Computed values

With r2SCAN, we obtain for defect chalcopyrite HgAl2S4 a volume of 23 Å³ per atom. In experiments on it, the volume is 22.07 Å³/atom (diffraction).

Calculations on LiAgPb2F6 [P21/c] with r2SCAN yield a volume of 15 Å³ per atom.